Calculated properties

fluorite-type MgH2
functional: DFT-LDA
remark: doubtful: it includes the strain energy of another functional's geometry
energy difference ΔE vs. the rutile-type polymorph: 88.97 meV per atom

Te2MoO9 (P-3m1, No. 164), at 9 GPa
functional: GLLB-SC
calculated electronic band gap: 2.53 eV

Zn3In2Si3N8 (Pm, No. 6), -1% strain applied along the [100] axis
functional: DFT-LDA
average electron effective mass: 0.26 m_0

CsPbSnI5 (Fmmm, No. 69), +0.5% strain applied along the [010] axis
functional: DFT (PBE)
cell length a: 12.94 Å
cell parameter along the b axis: 13.02 Å
lattice constant c: 16.98 Å
ρ: 5.081 g/cm³
mean distance to the closest neighbouring atom: 3.223 Å
smallest first-neighbour distance of cesium: 4.043 Å

WMoN2 (Pmm2)
functional: DFT-LDA
DOS within ~0.2 eV of EF: 0.502 states/eV per atom
average Fermi velocity: 5.707 10⁵ m/s

CdIn2GeO6 (P-6m2), at 10 GPa
functional: DFT (PBE)
volume: 12.7 Å³ per atom

ScAl2B5As8 (Cm, No. 8)
functional: PET-OMAD-S (machine-learned potential)
lowest zone-center optical phonon frequency (negative if imaginary): 71.86 cm-1

NiPtAg2Au4 (P4/mmm, No. 123)
functional: r2SCAN meta-GGA
remark: doubtful: it includes the strain energy of another functional's geometry
ΔHf: 0.05 eV/atom

MoReS4, atomically thin sheet, uniaxial ε = +0.5% along the shortest lattice translation
functional: DFT (PBEsol)
DOS within ~0.2 eV of EF: 0.510 states/eV per atom
strain energy per atom: 0.259 meV per atom
uniaxial stress as force per unit width (positive for tension): 0.489 N/m

ordered Cd0.25Zn0.75O (P3m1, No. 156), -0.75% (0001) biaxial strain
functional: DFT (PBE)
volume: 13.4 Å³ per atom

1T-HfS2, +1.5% (0001) biaxial strain
functional: DFT (PBE)
calculated electronic band gap: 0.90 eV
measured: unstrained HfS2 (P-3m1): band gap 1.9 eV

Ba3SnS4 (Pm-3m, No. 221)
functional: DFT (PBE)
volume: 31.4 Å³ per atom

MgNb2O6 (P-421m, No. 113), +2.25% strain applied along the [110] axis
functional: DFT (PBE)
cell length a: 4.816 Å
lattice constant c: 9.300 Å
ρ: 4.713 g/cm³
mean distance to the closest neighbouring atom: 1.941 Å
smallest first-neighbour distance of oxygen: 1.835 Å
longest O–neighbour distance in the first coordination sphere: 2.247 Å
measured: unstrained MgNb2O6 (columbite, Pbcn): density 5.04 g/cm³

Pd3Ni3GeSi2 (P-6, No. 174)
functional: AM05
DOS within ~0.2 eV of EF: 0.269 states/eV per atom

rock-salt GaN
functional: SevenNet-0+D3(BJ) (machine-learned potential)
volume: 9.6 Å³ per atom
measured: GaN (P63mc): volume 11.52 Å³/atom (diffraction)

BeAl (P-6m2, No. 187), at 8 GPa
functional: LAK
DOS within ~0.2 eV of EF: 0.356 states/eV per atom
average Fermi velocity: 12.55 10⁵ m/s

SnMoS4 (Imma, No. 74), at 1.5 GPa
functional: DFT (PBEsol)
longest Mo–neighbour distance in the first coordination sphere: 2.414 Å
change in cell volume: -4.109 %

AgNiSn2 (P-3m1, No. 164)
functional: DFT (PBE)
lowest zone-center optical phonon frequency (negative if imaginary): 93.18 cm-1

Ba3Ti2SnO9 (Cmm2, No. 35)
functional: DFT (PBE)
remark: doubtful: it includes the strain energy of another functional's geometry
ΔHf: -2.82 eV/atom

ordered In0.4Ga0.6P (R3m, No. 160)
functional: HSE06 hybrid DFT
calculated electronic band gap: 1.68 eV
measured: In0.4Ga0.6P (alloy, F-43m): band gap 1.85 eV (approximate; 30-35 nm film made by In ion implantation of GaP(111) and annealing)

CuZn2O3 (C2, No. 5)
functional: SevenNet-l3i5 (machine-learned potential)
G_Hill: 19.32 GPa
Young's modulus (Voigt–Reuss–Hill average): 54.88 GPa

HfCrCN (P3m1)
functional: DFT (PBEsol)
ΔHf: -0.54 eV/atom

hexagonal CdTe (P63mc, No. 186)
functional: Stillinger-Weber (force field)
volume: 34.4 Å³ per atom
measured: CdTe (F-43m): volume 34.01 Å³/atom (diffraction)

ScGa2AlS6 (R3, No. 146)
functional: SevenNet-l3i5+D3(BJ) (machine-learned potential)
G_Hill: 27.95 GPa
Young's modulus (Voigt–Reuss–Hill average): 76.18 GPa
elastic constant C11: 146.4 GPa
elastic constant C12: 78.17 GPa
elastic constant C13: 60.41 GPa
elastic constant C33: 144.1 GPa

Nb2SiC (P4/mmm), +2% biaxial strain in the (001) plane
functional: DFT (PBE)
volume: 14.6 Å³ per atom

SnIn2Te4, atomically thin sheet
functional: r²SCAN+SOC
work function: 5.11 eV

CoNi5Al6 (P2/m, No. 10), -2.4% (001) biaxial strain
functional: MACE-MPA-0 (machine-learned potential)
strain energy per atom: 10.30 meV per atom
average in-plane stress (σxx + σyy)/2 (tensile > 0): -5.531 GPa

ordered CaHf0.5Zr0.5O3 (P4/mmm, No. 123), in the Sr2HfZrO6 lattice
functional: HSE06@PBE
calculated electronic band gap: 5.21 eV

TiGe (F-43m)
functional: SCAN
volume: 24.6 Å³ per atom

ordered Sn0.5Ge0.25Si0.25 (Pmm2, No. 25)
functional: DFT-LDA
G_Hill: 33.06 GPa
Young's modulus (Voigt–Reuss–Hill average): 83.59 GPa

RbFeTe2 (C2/c, No. 15), +0.75% (100) biaxial strain
functional: DFT (PBE)
total magnetic moment per atom: 0.00 μ_B/atom

Ga2O3 (P-3m1, No. 164)
functional: DFT (PBE)
calculated smallest valence-to-conduction band gap at the same k-point: 2.452 eV
measured: Ga2O3 (β, C2/m): smallest direct gap 4.9 eV (ARPES)